formula, symmetry, system, method, result, measured
triclinic Cd₂V₂O₇, No. 2, -, r2SCAN, r2SCAN gap without the coupling 2.97 eV, -
tetragonal RbNaCu₂F₆, No. 123, -, HSE06, calculated least direct gap 2.19 eV, -
triclinic Hg₂PuCl₈, No. 2, -, r2SCAN+rVV10, mean Bader charge (Hg) 0.94 e; mean Bader charge (Pu) 2.26 e; mean Bader charge (Cl) -0.52 e, -
rhombohedral PbHgF₆, No. 148, -, r2SCAN, field gradient Vzz (Pb) -5.14 ×10²¹ V/m²; field gradient's asymmetry (Pb) 0.00; field gradient Vzz (F) 15.2 ×10²¹ V/m²; field gradient's asymmetry (F) 0.28, -
monoclinic C₃₂H₃₂N₂O₃, No. 5, -, r2SCAN+rVV10, field gradient Vzz (N) -6.73 ×10²¹ V/m²; field gradient's asymmetry (N) 0.14; quadrupole coupling size (N) 3.33 MHz; highest NQR line (N) 2.61 MHz, -
rhombohedral KNa₂PuCl₆, No. 146, -, r2SCAN+rVV10, distance to the next valence band of its spin 0.21 eV; distance to the valence top of the other spin 2.50 eV, -
orthorhombic TlCuHfS₃, No. 63, -, HSE06, calculated band gap 1.75 eV, -
orthorhombic PbCuScS₃, No. 63, -, r2SCAN shifted to the HSE06 gap, calculated onset above band gap 0.43 eV; onset of direct absorption at 10 per μm 3.04 eV; direct absorption at 589 nm 0.00 per μm; efficiency of an ideal solar cell 0.5 μm thick by direct absorption 10.5 %, -
tetragonal Ti₂FeAu, No. 123, -, r2SCAN, colour CIELAB (L*) 75; colour CIELAB (a*) 1; colour CIELAB (b*) 0.00; colour CIELAB (C*) 1, -
trigonal CsLaMnCl₆, No. 149, -, HSE06, calculated band gap 5.32 eV, -
tetragonal CuAgZn₂, No. 119, -, r2SCAN, reflectance (450 nm) 61 %; reflectance (550 nm) 72 %; reflectance (633 nm) 74 %; reflectance (650 nm) 75 %, -
orthorhombic YMnAlO₅, No. 55, -, HSE06, sizes of the largest moments within atomic spheres (Mn) 2.60 μB, -
triclinic C₁₄H₁₉N₇, No. 2, -, r2SCAN+rVV10, formation energy 0.00 eV/atom, -
orthorhombic NaCa₂GaF₈, No. 65, -, r2SCAN, field gradient Vzz (Na) -2.33 ×10²¹ V/m²; field gradient's asymmetry (Na) 0.67; quadrupole coupling size (Na) 5.86 MHz; highest NQR line (Na) 3.14 MHz; field gradient Vzz (Ca) -1.84 ×10²¹ V/m²; field gradient's asymmetry (Ca) 0.46, -
tetragonal Cs₂NaTiOF₅, No. 107, -, HSE06, calculated least direct gap 5.94 eV; calculated band gap with spin-orbit coupling 5.92 eV, -
rhombohedral Y₆RhO₁₂, No. 148, -, r2SCAN, mean spins with what they induce (Rh) 3 μB, -
rhombohedral SiP₂S₆, No. 146, -, r2SCAN+rVV10, "electrons per atom (filled shells, Si 3p) 2.2; electrons per atom (filled shells, P 3p) 2.9; electrons per atom (filled shells, S 3p) 4.4; band centre from the valence band top (filled shells, S 3p) -2.68 eV", -
AuNpI5, C2/c, -, r2SCAN+rVV10, "band centre from the valence band top (filled shells, I 5p) -1.86 eV", -
monoclinic WP₂O₇, No. 4, -, r2SCAN+U, volume 13.9 Å³/atom, WP2O7 (Pa-3): volume 12.56 Å³/atom (diffraction)
rhombohedral PuMn₂, No. 166, -, r2SCAN, absorption of a small sphere in water (400 to 700 nm) 15 μm²/μm³; absorption of a small sphere in water (700 to 1350 nm) 3.7 μm²/μm³, -
orthorhombic La₂Rh₃Ga₂, No. 63, -, r2SCAN, unscreened plasma energy of free electrons 2.73 eV; least unscreened plasma energy over polarisations 1.85 eV; lowest plasmon 11.71 eV; plasmonic quality −ε1/ε2 at 633 nm 0.06; sunlight absorbed by an opaque piece 42 %; daylight through a 10 nm film 22 %, -
LiNiMnO4, Imma, -, r2SCAN+U shifted to the HSE06 gap, calculated onset above band gap 0.40 eV; onset of direct absorption at 10 per μm 2.51 eV; direct absorption at 589 nm 0.00 per μm; efficiency of an ideal solar cell 0.5 μm thick by direct absorption 11.3 %, -
CaSn(SO4)3, R3c, -, r2SCAN, density 2.86 g/cm³, -
hexagonal CaAg₃In₂, No. 194, -, r2SCAN, absorption of a small sphere in water (400 to 700 nm) 13 μm²/μm³; absorption of a small sphere in water (700 to 1350 nm) 4.6 μm²/μm³, -
trigonal PdCuSn₂, No. 164, 119Sn Mössbauer spectrum, r2SCAN, isomer shift against CaSnO3 or SnO2 (Sn) 2.00 mm/s; quadrupole splitting (Sn) -0.41 mm/s; field gradient Vzz (Sn) 5.00 ×10²¹ V/m²; field gradient's asymmetry (Sn) 0.00, -
triclinic Li₂CuPdCl₆, No. 1, -, r2SCAN, distance to the next valence band of its spin 0.10 eV, -
gypsum (CaSO₄·2H₂O), -, -, r2SCAN+rVV10, volume 10.0 Å³/atom, "volume 10.22 Å³/atom (150 K, diffraction)"
triclinic Cu₂NiSnSe₄, No. 1, -, r2SCAN, mean Bader basin volume (Cu) 15.1 Å³; mean Bader basin volume (Ni) 14.5 Å³; mean Bader basin volume (Sn) 21.8 Å³; mean Bader basin volume (Se) 28.1 Å³, -
tetragonal Fe₅Si, No. 123, -, r2SCAN, field gradient Vzz (Si) -1.45 ×10²¹ V/m²; field gradient's asymmetry (Si) 0.00, -
La2UN4, Pbam, -, r2SCAN, energy above hull 0.0 meV/atom; cohesive energy 6.34 eV/atom; density 8.37 g/cm³; formation energy with spin-orbit coupling -1.728 eV/atom, -
orthorhombic Ti₆MnRu₅, No. 71, -, r2SCAN, unscreened plasma energy of free electrons 4.58 eV; least unscreened plasma energy over polarisations 4.47 eV; lowest plasmon 10.74 eV; sunlight absorbed by an opaque piece 43 %; daylight through a 10 nm film 8 %; width of hyperbolic range 0.00 eV, -
tetragonal BaNiRhGe₂, No. 119, -, r2SCAN, width of hyperbolic range 0.00 eV; mean interband ε2 from 800 to 2500 nm 25, -